{"compound": "ordered Ga₀.₂₅Al₀.₂₅In₀.₅As", "space_group": "P2/m, No. 10", "method": "DFT-r2SCAN", "formation energy [eV per atom]": -0.09}
{"compound": "MgTlF3", "space_group": "Pm-3m", "system": "at 2 GPa", "method": "r2SCAN+SOC", "volume [Å³ per atom]": 13.3}
{"compound": "MoPt2-type VPt₂", "lab value": "formation enthalpy = -0.3856 eV/atom (direct synthesis calorimetry at 1473 K)", "method": "RPA@PBEsol", "remark": "doubtful: it includes the strain energy of another functional's geometry", "formation energy [eV per atom]": -0.61}
{"compound": "Co₂AlSi₂", "space_group": "P3̄m1, No. 164", "system": "+3% biaxial strain parallel to (0001), zero out-of-plane strain", "method": "DFT-PBEsol", "lowest optical phonon at the zone centre (negative if imaginary) [cm⁻¹]": 187.5}
{"compound": "Na₂PbZnF₆", "space_group": "Fm3̄m, No. 225", "method": "LAK", "mean electron effective mass [electron masses]": 0.88}
{"compound": "half-Heusler LuPdBi", "method": "HSEsol", "computed band gap [eV]": 0.00}
{"compound": "SrO₂", "space_group": "P4₂/mnm, No. 136", "method": "HSE06+BSE", "binding energy of the lowest direct exciton [eV]": 2.878}
{"compound": "V₂MoRu", "space_group": "Fm3̄m, No. 225", "method": "DFT-r2SCAN", "lowest optical phonon at the zone centre (negative if imaginary) [cm⁻¹]": 197.6, "electron-phonon coupling constant λ": 0.262, "electrons' mean free path at 300 K [nm]": 14.59}
{"compound": "YAlC", "space_group": "Cmcm, No. 63", "method": "DFT-r2SCAN", "resistivity at 300 K [μΩ cm]": 22.2}
{"compound": "HgTl₂PbCl₄", "space_group": "C2/m, No. 12", "system": "-3% biaxial strain parallel to (100), zero out-of-plane strain", "method": "r2SCAN0", "computed band gap [eV]": 2.94}
{"compound": "CaHfO₃", "space_group": "C2/m, No. 12", "method": "PBE0+SOC", "computed band gap [eV]": 5.95}
{"compound": "HfIrGa", "space_group": "F-43m", "method": "DFT-r2SCAN", "formation energy [eV per atom]": -0.72}